First-principles data

[PBE+U] TlFeF4 (C2/c): E_f = -2.50 eV per atom
[rev-vdW-DF2] Mo4Se3Te5 (Pm): cell parameter a = 5.966 Å, unit-cell edge length b = 3.447 Å, unit cell dimension c = 13.70 Å, crystal density = 7.418 g cm⁻³, mean nearest-neighbor separation = 2.624 Å, interaxial angle β in the conventional cell = 90.03 °
[SevenNet-0 (machine-learned potential)] pyrochlore Lu2Zr2O7 (remark: without LO-TO splitting): top zone-centre optical mode = 767 cm⁻¹
[PET-OMat-S+D3(BJ) (machine-learned potential)] CrI2 (#4): V/N = 31.8 Å^3/atom [experiment: CrI2 (Cmc21): volume 33.43 Å³/atom (diffraction)]